Simulation summary

## Na2ScAsSe2S2 (space group No. 10), in the Na2ScSbSe2S2 lattice
CAM-B3LYP results
calculated band gap: 4.13 eV

## Li5PS4Cl2 (space group No. 38), under uniaxial strain of -3% in the [010] direction
HSE06@PBE results
calculated band gap: 3.66 eV

## Li3VSSe3 (space group No. 160)
hybrid DFT (HSE06) results
calculated band gap: 2.64 eV

## Mn-Co-Pd compound MnCo4Pd (space group No. 156)
DFT (PBEsol) results
remark: doubtful
calculated band gap: 0.00 eV

## La3FeO6 (space group Cmc21), spins ferromagnetic
hybrid DFT (HSE06) results
calculated band gap: 4.16 eV

## TaNb2Ni2Al7 (space group Cm), +3% uniaxial strain along [010], other dimensions held
BEEF-vdW results
calculated band gap: 0.00 eV

## Sr-Zr-Ir-Al compound SrZrIrAl (space group No. 216)
DFT (r2SCAN) results
calculated band gap: 0.84 eV

## CsCl-type LaIn
HSEsol+SOC results
calculated band gap: 0.00 eV

## CsKVF2Br4 (space group I-4m2)
DFT (PBEsol) results
calculated band gap: 0.48 eV

## NaLiGeTeO6 (space group No. 146), in the NaLiTiTeO6 lattice
DFT (r2SCAN) results
calculated band gap: 3.48 eV

## W-Pt compound W3Pt (space group No. 223), biaxially strained by +1% in the (001) plane
hybrid DFT (HSE06) results
calculated band gap: 0.00 eV

## BaLuCuS2Te (space group Cmcm)
SCAN0 results
calculated band gap: 2.01 eV

## Ag3Mn3VS8 (space group R-3m)
hybrid DFT (HSE06) results
calculated band gap: 0.00 eV

## CsMg2Cu2As3 (space group Pmmm), at 1 GPa
DFT (r2SCAN) results
calculated band gap: 0.00 eV

## Cu-Co-Sn compound CuCoSn4 (space group No. 97)
DFT (PBEsol) results
calculated band gap: 0.00 eV

## W-Cu-Al compound WCuAl (space group No. 74)
hybrid DFT (HSE06) results
calculated band gap: 0.00 eV

## Zr-Nb compound Zr4Nb5 (space group No. 164)
hybrid DFT (HSE06) results
calculated band gap: 0.00 eV

## InAl5As3P3 (space group No. 156), at p = 6 GPa
WC results
calculated band gap: 0.33 eV

## Ti-Rh-Ag-Sn compound TiRhAgSn (space group No. 216)
LAK results
remark: doubtful: so small a gap may close between the k-points
calculated band gap: 0.09 eV

## niobium diarsenide (space group No. 12), biaxially strained by -1.2% in the (001) plane
BEEF-vdW results
calculated band gap: 0.00 eV
experiment: unstrained NbAs2 (C2/m): band gap = 0 eV (a metal, no gap)

## lithium magnesium nickel hydride (Li2MgNi3H9) (space group No. 164), biaxially strained by -3% in the (0001) plane
TM results
calculated band gap: 0.00 eV

## lutetium bismuth oxide (LuBiO4) (space group No. 14)
DFT (PBEsol) results
calculated band gap: 0.68 eV

## lithium scandium osmium oxide (LiSc2OsO6) (space group No. 14)
DFT (r2SCAN) results
calculated band gap: 0.73 eV

## cubic perovskite BaNbO3, biaxially strained by -2% in the (110) plane
rMS-RPBEl results
calculated band gap: 0.00 eV

## iridium germanide (IrGe) (space group No. 194)
vdW-DF-cx results
calculated band gap: 0.00 eV
experiment: IrGe (phase not stated): band gap = 0 eV (a metal, no gap)

## lead hafnium sulfide (PbHfS3) (space group No. 221)
hybrid DFT (HSE06) results
calculated band gap: 1.40 eV

## tin hafnium germanide (SnHfGe2) (space group No. 26)
hybrid DFT (HSE06) results
calculated band gap: 0.00 eV

## In5PAs4 (space group No. 82), at p = 3 GPa
HSE12 results
calculated band gap: 1.09 eV

## YCo2B2 (space group I4/mmm), on the lattice of YCo2P2
hybrid DFT (HSE06) results
calculated band gap: 0.00 eV

## cinnabar cadmium(II) telluride, applied [11-20]–[0001] shear of +1.2%
hybrid DFT (HSE06) results
remark: doubtful
calculated band gap: 0.85 eV
experiment: unstrained CdTe (F-43m): band gap = 1.56 eV (bulk)

## strontium iridium oxide (Sr6IrO) (space group No. 162), under uniaxial strain of +0.8% in the [0001] direction
hybrid DFT (HSE06) results
calculated band gap: 0.00 eV

## cesium sodium mercury antimonide (Cs2Na2HgSb2) (space group No. 166)
hybrid DFT (HSE06) results
calculated band gap: 1.31 eV